Ge2Te3 in P6_3/mcm, no. 193, without spin polarization
functional: r2SCAN+rVV10
cell volume per atom: 33.9 A^3/atom

CsSi8H in P2_1/m, no. 11
functional: r²SCAN
cell volume per atom: 21.4 A^3/atom

ordered TlSn0.5Si0.5Te2 in P2_1/c, no. 14
functional: r2SCAN+rVV10
cell volume per atom: 34.2 A^3/atom

ZnPd3Se4 in P-43n, no. 218
functional: r²SCAN
cell volume per atom: 19.9 A^3/atom

CuTa4Se8 in F-43m, no. 216
functional: r2SCAN+rVV10
cell volume per atom: 21.2 A^3/atom

ZrSn2O6 in P42/mnm
functional: r²SCAN
cell volume per atom: 12.4 A^3/atom

MnP-type iridium monosilicide
functional: r²SCAN
cell volume per atom: 14.1 A^3/atom
measured: volume 13.99 Å³/atom (diffraction)

YZr2B6 in P6/mmm, no. 191
functional: r²SCAN
cell volume per atom: 10.8 A^3/atom

Sn2SbS2I3 in Cmc2_1, no. 36
functional: r2SCAN+rVV10
cell volume per atom: 32.3 A^3/atom

LiIn5S8 in F-43m, no. 216
functional: HSE
cell volume per atom: 22.5 A^3/atom

CaBi6S4 in P-3m1, no. 164
functional: r²SCAN
cell volume per atom: 30.3 A^3/atom

TbAl2C2 in P-3m1, no. 164
functional: r²SCAN
cell volume per atom: 12.9 A^3/atom

Cs2AgNbTe4 in P-1, no. 2
functional: r2SCAN+rVV10
cell volume per atom: 39.4 A^3/atom

ScZr3C3O in P4/mmm
functional: r²SCAN
cell volume per atom: 12.6 A^3/atom

CoNi2Ga2Ge in Cmmm, no. 65
functional: r²SCAN
cell volume per atom: 13.8 A^3/atom

Ra2BaCoO4(O2) in P-1, no. 2
functional: r2SCAN+U
cell volume per atom: 18.3 A^3/atom

V6RhGa in Pm-3, no. 200
functional: r²SCAN
cell volume per atom: 13.4 A^3/atom

TmMgAgAs2 in P3m1
functional: r2SCAN+rVV10
cell volume per atom: 21.3 A^3/atom

Mo2CH in R-3m, no. 166
functional: r²SCAN
cell volume per atom: 9.5 A^3/atom

MgCu6Zn5 in P3m1, no. 156
functional: r²SCAN
cell volume per atom: 12.9 A^3/atom

ordered CdSe0.2S0.8 in R3m, no. 160
functional: r2SCAN+rVV10
cell volume per atom: 25.7 A^3/atom

NaCaSnTaN4 in R3m, no. 160
functional: r2SCAN+rVV10
cell volume per atom: 12.5 A^3/atom

B19C2N19 in R3m, no. 160, without spin polarization
functional: HSE
cell volume per atom: 5.8 A^3/atom

HfSnO4 in Pmn2_1, no. 31
functional: r²SCAN
cell volume per atom: 12.3 A^3/atom

Sc3Rh4Al in R-3m
functional: r²SCAN
cell volume per atom: 15.7 A^3/atom

Tl3VSe4 in I-43m, no. 217
functional: r²SCAN
cell volume per atom: 29.9 A^3/atom

MgSnAs8 in C222_1, no. 20
functional: r2SCAN+rVV10
cell volume per atom: 23.7 A^3/atom

V3N in P2_1, no. 4
functional: r²SCAN
cell volume per atom: 11.2 A^3/atom

HfNb3C3N in P4mm, no. 99
functional: r²SCAN
cell volume per atom: 11.4 A^3/atom

Ga6MoO12 in R-3, no. 148
functional: r²SCAN
cell volume per atom: 9.9 A^3/atom

Ni7Be in Fm-3m, no. 225
functional: r²SCAN
cell volume per atom: 10.2 A^3/atom

Hf2Al3C4 in P63/mmc
functional: r²SCAN
cell volume per atom: 11.7 A^3/atom